DFT results

According to DFT-HSE06, a sheet of HfSTe has a theoretical band gap of 0.40 eV.

According to RPBE, TiTaS4 (space group Cmmm, No. 65) has a density of states within about 0.2 eV of the Fermi level of 0.485 states/eV per atom.

At the DFT-PBE level, TiMo3N4 (space group P-6m2, No. 187) ((11-20) in-plane biaxial strain of +2%) shows a volume of 10.3 Å³ per atom.

At the PET-MAD-S 1.6 (machine-learned potential) level, WO3 (space group P4/nmm, No. 129) (under biaxial strain of +1.6% in the (001) plane, other dimensions fixed) shows an energy relative to the unstrained cell of 10.35 meV/atom and a mean in-plane stress, positive in tension of 7.250 GPa.

According to DFT-PBEsol, Sn3GeSi2N8 (space group Pm, No. 6) ((001) in-plane biaxial strain of -3.6%) has a volume of 12.6 Å³ per atom.

At the DFT-PBEsol level, CoCu2Al3 (space group P4/mmm, No. 123) shows a density of states within about 0.2 eV of the Fermi level of 0.343 states/eV per atom, a spin polarisation near the Fermi level of -17.91 % and a largest spin moment on one atom of 0.460 μB.

According to WC, CoPd (space group R-3m, No. 166) ((10-10) in-plane biaxial strain of -0.75%) has a density of states within about 0.2 eV of the Fermi level of 1.093 states/eV per atom, a mean Fermi velocity of 3.528 10⁵ m/s, a spin polarisation near the Fermi level of -74.72 % and a largest spin moment on one atom of 1.920 μB. In experiments on unstrained CoPd (phase not stated), the ordered moment is 1.97 μB (for Co, neutron diffraction).

At the DFT-PBEsol level, chalcopyrite LiInTe2 (space group I-42d) (+3% biaxial strain in the (001) plane) shows a lowest optical phonon at the zone centre (negative if imaginary) of 38.47 cm⁻¹.

At the DFT-PBEsol level, RbAu5 (space group P6/mmm, No. 191) (remark: doubtful: it includes the strain energy of another functional's geometry) shows a formation energy of -0.14 eV per atom.

At the DFT-PBEsol level, Ba2TiPbO6 (space group Amm2) (-1.5% uniaxial strain along [100]) shows an electron effective mass of 0.79 electron masses.

According to PBE0@PBE, ordered In0.5Ga0.5S (space group P-6m2, No. 187) ((0001) in-plane biaxial strain of +1.5%) has a theoretical band gap of 2.22 eV.

According to DFT-r2SCAN, Pt4GePb (space group P-6m2, No. 187) has a density of 17.34 g/cm³, a mean distance to the nearest neighbour of 2.668 Å, a lattice constant a of 4.543 Å, a lattice constant c of 5.682 Å and a mean distance from the Pb site to its 3 nearest neighbours of 2.623 Å.

At the DFT-PBE level, SnCO4 (space group P4/nbm, No. 125) shows a volume of 8.8 Å³ per atom.

At the DFT (LDA) level, Ge3C (space group P3m1, No. 156) shows a bulk modulus of 103 GPa.

According to DFT-PBE, Sn2Si5C2Ge5 (space group R3m, No. 160) (uniaxial strain ε = -1% along [0001]) has a lattice constant a of 3.854 Å, a lattice constant c of 66.20 Å, a density of 4.474 g/cm³, a mean distance to the nearest neighbour of 2.273 Å, a shortest distance from Si to its first shell of neighbours of 1.903 Å and a longest distance from Si to its first shell of neighbours of 2.405 Å.

According to DFT (LDA), CoMnAs2 (space group Pmn21, No. 31) (under 4 GPa pressure) has a density of states within about 0.2 eV of the Fermi level of 0.844 states/eV per atom, a spin polarisation near the Fermi level of -63.23 % and a largest spin moment on one atom of 1.194 μB.

At the DFT-r2SCAN level, SrCo2V2O8 (space group R-3, No. 148) shows a magnetic moment of 0.00 μB per atom.

According to HSEsol, tetragonal PbTiO3 (space group P4mm, No. 99) (uniaxial strain ε = +1.6% along [110]) has a theoretical smallest direct gap of 3.281 eV.

According to HSE06@PBE, BaCaHf2O6 (space group P4/mmm) (on the lattice of BaPbHf2O6) has a theoretical band gap of 5.42 eV.

At the DFT-r2SCAN level, Co2ZrSi2 (space group I4/mmm, No. 139) (uniaxial strain ε = -2.25% along [110]) shows a density of states within about 0.2 eV of the Fermi level of 0.416 states/eV per atom, an energy relative to the unstrained cell of 7.712 meV/atom and a uniaxial stress, positive in tension of -8.352 GPa.

At the PET-OMat-S (machine-learned potential) level, TiPt2NiSi4 (space group Pm, No. 6) shows a formation energy of -0.54 eV per atom.

At the WC level, RuCoPtSi6 (space group Imm2, No. 44) ((100) in-plane biaxial strain of +1%) shows a theoretical band gap of 0.00 eV.

According to DFT-PBE, AgO (space group P21/c, No. 14) ((001) in-plane biaxial strain of +1.6%) has a lowest optical phonon at the zone centre (negative if imaginary) of 50.85 cm⁻¹.

At the DFT-PBEsol level, MgPtMnO4 (space group Imma) (spins alternating (110) planes) shows a magnetic moment of 0.00 μB per atom.

At the SevenNet-l3i5 (machine-learned potential) level, ordered Hf0.5Ti0.5O2 (space group I-4m2, No. 119) (under 2.5 GPa pressure) shows a volume of 12.8 Å³ per atom.

According to DFT (LDA), GeSi2N4 (space group Pm, No. 6) has a hole mass (harmonic mean over directions) of 1.181 m_e.

According to PET-MAD-S 1.6 (machine-learned potential), InGaAl4N6 (space group Cm, No. 8) has a shear modulus (Hill average) of 108.9 GPa, a Young's modulus (Hill average) of 274.0 GPa, a Poisson's ratio (Hill average) of 0.258, a Vickers hardness (empirical estimate) of 16.44 GPa, a longitudinal speed of sound in a polycrystal of 8.537 km/s and a transverse speed of sound in a polycrystal of 4.874 km/s.

According to DFT-PBE, Pr9V4B (space group P63/mmc) has a formation energy of 0.29 eV per atom.

At the LAK level, Ca2NF (space group P-3m1, No. 164) shows a formation energy of -2.13 eV per atom.

According to DFT-r2SCAN, β-Fe2PO5 (under 10 GPa pressure) has a density of states within about 0.4 eV of the Fermi level of 0.140 states/eV per atom and a largest spin moment on one atom of 3.879 μB. Measurements on Fe2PO5 (Pnma) at ambient pressure find an ordered moment of 4.22 μB (for Fe, the larger of two iron sites, at 12.1 K).

According to DFT-PBE, rock-salt NaF (space group Fm-3m) (+2% biaxial strain in the (111) plane) (remark: without LO-TO splitting) has a highest zone-center phonon of 215 cm⁻¹. Experimentally, unstrained NaF (Fm-3m) has a highest zone-centre phonon of 250.5 cm⁻¹.

According to HSE06@PBE, K3As (space group Fm-3m) (+2% biaxial strain in the (110) plane) has a theoretical band gap of 1.17 eV.